formula, symmetry, functional, volume per atom [Å³/atom], experiment
Ti4ZnGa5, P4/m, r2SCAN, 15, -
calcium magnesium silicide, Pnma, r2SCAN, 23, "volume = 22.68 Å³/atom (100 K, diffraction)"